Computed values

We ran r2SCAN on zinc-blende indium monophosphide (F-43m) and found that its average volume per atom is 25.7 Å^3/atom. In the lab, InP (F-43m) shows a volume of 25.27 Å³/atom (diffraction).
When smithsonite (ZnCO3) (R-3c) is calculated with PBE, the average volume per atom is 9.8 Å^3/atom. Experimentally, it has a volume of 9.39 Å³/atom (diffraction).
When TiNiSi (F-43m) is calculated with PBEsol, the average volume per atom is 14.0 Å^3/atom. Measurements on TiNiSi (Pnma) find a volume of 13.19 Å³/atom (diffraction).
We ran PET-OMAD-S (machine-learned potential) on rock-salt zirconium(III) nitride (Fm-3m) (pressure: 10 GPa) and found that its average volume per atom is 11.3 Å^3/atom. Experiment gives ZrN (Fm-3m) at ambient pressure a volume of 11.99 Å³/atom (diffraction).